Simulation summary

rock-salt YS by PET-MAD-S 1.6 (machine-learned potential) → average volume per atom 21.2 Å^3/atom; vs expt.: volume = 20.65 Å³/atom (diffraction)
YLu<sub>2</sub>TaO<sub>7</sub> (Cmcm), biaxially strained by +0.75% in the (001) plane by DFT-PBEsol → average volume per atom 12.8 Å^3/atom
W2Re2S5Te3 (P3m1) by rev-vdW-DF2 → average volume per atom 20.0 Å^3/atom
GeSi<sub>8</sub>C (Cm) by DFT-r2SCAN → average volume per atom 18.1 Å^3/atom
Ta<sub>5</sub>Mn<sub>4</sub>Ni (P4/mmm), biaxially strained by +2% in the (001) plane by DFT-r2SCAN → average volume per atom 14.5 Å^3/atom
CaAuGa<sub>6</sub> (P4/mmm) by DFT-PBEsol → average volume per atom 19.6 Å^3/atom
C9H5N (P-1), -0.75% biaxial strain in the (001) plane by r2SCAN+D3(BJ) → average volume per atom 10.7 Å^3/atom; vs expt.: unstrained C9H5N (P-1): volume = 11.57 Å³/atom (173 K, diffraction)
Mn<sub>6</sub>GaGe (P4/mmm), biaxially strained by -1% in the (100) plane by DFT-r2SCAN → average volume per atom 13.2 Å^3/atom
PbBiTe3 (P21/m) by r2SCAN+rVV10 → average volume per atom 34.5 Å^3/atom
NiAgCu<sub>5</sub> (R3m), biaxially strained by -1% in the (0001) plane by DFT-r2SCAN → average volume per atom 12.1 Å^3/atom
In<sub>2</sub>MnZnF<sub>6</sub> (Fm-3m) by DFT-r2SCAN → average volume per atom 14.5 Å^3/atom
Mg<sub>2</sub>AgF<sub>5</sub> (Cmcm), biaxially strained by -2% in the (001) plane by DFT-HSE06 → average volume per atom 12.4 Å^3/atom
Ga<sub>7</sub>P<sub>2</sub>Bi<sub>2</sub>Sb<sub>3</sub> (R3m), under 2 GPa pressure by DFT-r2SCAN → average volume per atom 26.2 Å^3/atom
In<sub>5</sub>Te<sub>6</sub> (C2/m), biaxially strained by -1.5% in the (010) plane by DFT-PBEsol → average volume per atom 29.4 Å^3/atom
CuBi<sub>2</sub>PbO<sub>6</sub> (R3) by MACE-MPA-0 (machine-learned potential) → average volume per atom 14.6 Å^3/atom
TiV<sub>3</sub>C<sub>3</sub> (R3m) by DFT-PBEsol → average volume per atom 10.0 Å^3/atom
Ba<sub>2</sub>CoPtN (P4/mmm), under 6 GPa pressure by DFT-HSE06 → average volume per atom 21.5 Å^3/atom
SnZnSSe (Pmmn) by PET-OMat-S (machine-learned potential) → average volume per atom 23.1 Å^3/atom
α-Pt<sub>2</sub>Si, uniaxial strain ε = -2% along [110] by rMS-RPBEl → average volume per atom 15.2 Å^3/atom; vs expt.: unstrained Pt2Si (I4/mmm): volume = 15.49 Å³/atom (diffraction)
MnFe<sub>8</sub>Co<sub>3</sub>Ni<sub>4</sub> (P4mm) by PET-OMat-S (machine-learned potential) → average volume per atom 11.2 Å^3/atom
CuNb<sub>2</sub>Sb<sub>3</sub> (P-4m2) by DFT-HSE06 → average volume per atom 19.5 Å^3/atom
HfTaS2Se2 (P-3m1, trigonal) by DFT (LDA) → average volume per atom 20.4 Å^3/atom
ZnSiO<sub>3</sub> (Ibam), uniaxial strain ε = +1% along [001] by MS1 → average volume per atom 14.1 Å^3/atom; vs expt.: unstrained ZnSiO3 (C2/c): volume = 11.05 Å³/atom (diffraction)
CdSc<sub>2</sub>SnO<sub>6</sub> (R3), uniaxial strain ε = -1% along [0001] by DFT-PBEsol → average volume per atom 12.2 Å^3/atom
VZnHgGa (I4/mmm) by PET-OMat-S (machine-learned potential) → average volume per atom 16.3 Å^3/atom
ordered Rb<sub>0.5</sub>Na<sub>2.5</sub>As (P3m1) by DFT-r2SCAN → average volume per atom 28.5 Å^3/atom
C<sub>12</sub>H<sub>24</sub>N<sub>2</sub>S<sub>2</sub> (P-1) by r2SCAN+rVV10 → average volume per atom 8.7 Å^3/atom
VO (P6<sub>3</sub>mc) by revTPSS → average volume per atom 10.1 Å^3/atom; vs expt.: VO (Fm-3m): volume = 8.57 Å³/atom (diffraction)
LiICl2 (P63/mmc) by SOGGA11 → average volume per atom 32.1 Å^3/atom
ordered Al<sub>0.5</sub>In<sub>0.5</sub>SiS<sub>3</sub> (P312) by r2SCAN+D3(BJ) → average volume per atom 20.6 Å^3/atom
In<sub>6</sub>N<sub>2</sub>P<sub>3</sub>Sb (Pm), biaxially strained by +0.5% in the (010) plane by DFT-PBEsol → average volume per atom 22.9 Å^3/atom
Sn4Pb4SeSTe6 (P-1) by DFT-r2SCAN → average volume per atom 31.8 Å^3/atom